First-principles data

[PBEsol] beta-germanium telluride, ε_biax = +3% in the (001) plane, all other strains zero: theoretical band gap = 0.32 eV; vs experiment: unstrained GeTe (distorted rock salt, R3m): band gap 0.6 eV
[r2SCAN] HfTiVN3 (I4mm), -1.2% biaxial strain in the (001) plane: theoretical band gap = 0.00 eV
[rev-vdW-DF2] CoCuTe3 (C2/m), -2% biaxial strain in the (001) plane: theoretical band gap = 0.00 eV
[r2SCAN+rVV10] tetragonal CuMnAs (P4/nmm): theoretical band gap = 0.00 eV
[r2SCAN+rVV10] rhombohedral ordered ZnSn₀.₅Si₀.₂₅Ge₀.₂₅O₃ (R3): theoretical band gap = 2.53 eV
[TASK] In2AlN3 (Immm), on the lattice of Sc2AlN3: theoretical band gap = 2.50 eV
[PBEsol] orthorhombic TaWCr₂P₄ (Amm2), under 3 GPa: theoretical band gap = 0.00 eV
[LDA (VWN)] PSe (P-3m1), +2.25% uniaxial strain along [11-20]: theoretical band gap = 0.00 eV
[PBE+D3(BJ)] orthorhombic InAlAsBi (Pmm2): theoretical band gap = 0.00 eV
[LDA] Sn3Ge2 (R-3m), on the lattice of Pb3Ge2: theoretical band gap = 0.00 eV
[HSE06] Ba3ZrTi2O9 (Pmm2), at 1.5 GPa: theoretical band gap = 3.62 eV
[PBE0@PBE] GeBi2Sb2Te7 (P3m1), -1.6% biaxial strain in the (0001) plane (remark: doubtful: the step to a band edge, which was taken from another method's bands, may not hold here): theoretical band gap = 0.99 eV